Calculated properties

LDA predicts that a two-dimensional (2D) nanosheet of tin beryllium sulfide (SnBeS<sub>2</sub>) (Cm) (1 ML) has a calculated direct band gap of 2.693 eV.
PBE gives a two-dimensional (2D) nanosheet of CdI2-type SnSe<sub>2</sub> (3-layer-thick film) a calculated direct band gap of 0.919 eV. Experiment gives bulk SnSe2 (CdI2 type, P-3m1) a smallest direct gap of 1.62 eV (single crystal, 300 K, forbidden direct transitions, optical absorption edge).
HSE06@PBE gives a two-dimensional (2D) nanosheet of ordered InOCl<sub>0.5</sub>Br<sub>0.5</sub> (Pmm2) (1 ML) a calculated direct band gap of 3.515 eV.
rSCAN gives ordered Sn<sub>0.2</sub>Ge<sub>0.8</sub>Se<sub>0.4</sub>Te<sub>0.6</sub> (Cm) a calculated direct band gap of 0.189 eV.
vdW-DF2 predicts that the (110) surface of C (Fd-3m) (8.8 Å film, hydrogen-capped) has a calculated direct band gap of 2.955 eV. In experiments on C (Fd-3m), the smallest direct gap is 7.06 eV (extrapolated to 0 K, by spectroscopic ellipsometry, on type IIa diamond, or 7.14 eV by another analysis of the spectra).
HSE06 gives cadmium telluride (CdTe) a calculated direct band gap of 1.364 eV. Experiment gives it a band gap of 1.56 eV (0 K).
LDA gives a two-dimensional (2D) nanosheet of HfSSe (C2/m) (5-layer-thick film) a calculated direct band gap of 0.492 eV.
HSE03 gives InGa2As3 (Imm2) a calculated direct band gap of 0.728 eV.
HSE06@PBE gives zinc-blende SiGe (F-43m) a calculated direct band gap of 2.137 eV.
PBE0@PBE gives phenacite-type Ge<sub>3</sub>N<sub>4</sub> a calculated direct band gap of 4.160 eV.
GLLB-SC gives GeSc2Se2Te2 (Imm2) a calculated direct band gap of 1.050 eV.
HSE06@PBE gives BiAsN<sub>2</sub>F<sub>2</sub> (C2/c) a calculated direct band gap of 3.195 eV.
HSE06@PBE predicts that hexagonal GeO<sub>2</sub> has a calculated direct band gap of 5.432 eV. Experimentally, it has a band gap of 6.6 eV (hexagonal, quartz type).
PBEsol+D3(BJ) predicts that a two-dimensional (2D) nanosheet of skippenite (Bi<sub>2</sub>Se<sub>2</sub>Te) (R-3m) (1 ML) has a calculated direct band gap of 1.310 eV. Experiment gives bulk Bi2Se2Te (alloy, R-3m) a band gap of 0.25 eV (ARPES at 10-80 K).
HSE06@PBE gives OsSe2 (Pnnm) a calculated direct band gap of 1.121 eV.
HSE06@PBE gives InSe (R3m) a calculated direct band gap of 0.887 eV. In the lab, it shows a smallest direct gap of 1.35 eV (rhombohedral).
HSE06@PBE predicts that a (010)-oriented ordered Sn<sub>0.5</sub>Ge<sub>0.5</sub>Se<sub>0.25</sub>Te<sub>0.75</sub> surface (Cm) (4.3 Å thick) has a calculated direct band gap of 1.284 eV.
HSE06@PBE predicts that WSSe (P-3m1) has a calculated direct band gap of 2.238 eV. In experiments on WSSe (alloy, P63/mmc), the optical gap is 1.77 eV (1 layer, micro-photoluminescence peak).
LDA gives a two-dimensional (2D) nanosheet of Bi<sub>3</sub>SbSe<sub>2</sub>Te<sub>4</sub> (Pm) (2-layer-thick film) a calculated direct band gap of 0.469 eV.
PBEsol predicts that zinc tin oxide (ZnSn<sub>2</sub>O<sub>5</sub>) (Cmcm) has a calculated direct band gap of 1.110 eV.
TPSS gives zinc chloride (ZnCl<sub>2</sub>) (Pna2<sub>1</sub>) a calculated direct band gap of 4.466 eV.
r2SCAN+rVV10 predicts that a (100)-oriented TiGeO<sub>4</sub> surface (Cmmm) (12.8 Å thick) has a calculated direct band gap of 1.990 eV.
PBE gives a (11-20)-oriented wurtzite AlP surface (15.5 Å thick) a calculated direct band gap of 1.915 eV. When bulk AlP (zincblende, F-43m) is measured, the smallest direct gap is 3.63 eV (at zone centre, extrapolated to 0 K).
HSE06@PBE predicts that indium gallium aluminum nitride (InGaAlN<sub>3</sub>) (P3m1) has a calculated direct band gap of 1.943 eV.
HSEsol gives the (0001) surface of A-type Y2O3 (P-3m1) (11.6 Å film) a calculated direct band gap of 5.656 eV. As measured, bulk Y2O3 (Ia-3) has a band gap of 5.5 eV.
WC predicts that a (111)-oriented Si surface (H-capped slab of thickness 9.4 Å) has a calculated direct band gap of 1.832 eV. In the lab, bulk Si (crystalline silicon, Fd-3m) shows a smallest direct gap of 3.35 eV (E0' transition).
HSE06 gives InSc2N3 (P3m1) a calculated direct band gap of 2.892 eV.
PBEsol gives the (110) face of indium arsenide (InAs) (4.3 Å thick) a calculated direct band gap of 1.558 eV. When bulk InAs (sphalerite, F-43m) is measured, the band gap is 0.36 eV (at Γ).
rSCAN predicts that ordered Sn<sub>0.5</sub>Ge<sub>0.5</sub>S<sub>0.5</sub>Te<sub>0.5</sub> (Cm) has a calculated direct band gap of 0.568 eV.
revPBE+D3(BJ) predicts that the (10-10) surface of wurtzite ZnSe (P63mc) (10.5 Å film) has a calculated direct band gap of 1.744 eV. Experiment gives bulk ZnSe (wurtzite, P63mc) a band gap of 2.8 eV.
PBE predicts that the (100) surface of Pb3STe2 (I4/mmm) (4.5 Å film) has a calculated direct band gap of 1.160 eV.
HSE06@PBE gives a two-dimensional (2D) nanosheet of orthorhombic SnSe (Pnma) (1 ML) a calculated direct band gap of 1.306 eV. Measurements on bulk SnSe (orthorhombic layered Pmcn, Pnma) find a smallest direct gap of 1.05 eV (300 K, polarised white-light reflection/transmission).